GdAl23Ge6O48 in Pm
functional: DFT (r2SCAN)
computed energy band gap: 4.37 eV

Be$_{3}$N$_{2}$ in Ia$\bar{3}$
functional: hybrid DFT (HSE06)
computed lowest direct bandgap: 4.58 eV
D$_{calc}$: 2.76 g/cm³
energy above the convex hull of competing phases: -1151 meV per atom
measured: density = 2.7 g/cm³ (298 K); Be3N2 (Ia-3): band gap = 3.8 eV (film, ellipsometry)

Mo3OS5 in Cmc21
functional: DFT (r2SCAN)
enthalpy of formation: -1.12 eV per atom

GeS$_{6}$Sn$_{2}$ in P$\bar{3}$1m
functional: r²SCAN+rVV10
net spin moment: 0.00 μ_B/atom

O$_{7}$Sb$_{2}$Sr$_{2}$ in Fd$\bar{3}$m
functional: HSEsol
enthalpy of formation: -2.17 eV per atom

Rb4W4O13 in Cmcm
functional: DFT (r2SCAN)
D$_{calc}$: 7.36 g/cm³
energy above the convex hull of competing phases: 81 meV per atom
cohesive energy per atom: 5.69 eV per atom
density of states at the Fermi level: 0.17 per eV per atom

C$_{3}$Ca$_{3}$P$_{2}$Sr$_{2}$(010) slab in Pnma
functional: RPBE
RPBE ΔE$_{ads}$(*N): 0.62 eV

HgN$_{3}$Zr$_{4}$(0001) slab in P6$_{3}$/mmc
functional: DFT (r2SCAN)
specific surface energy: 1.64 J m⁻²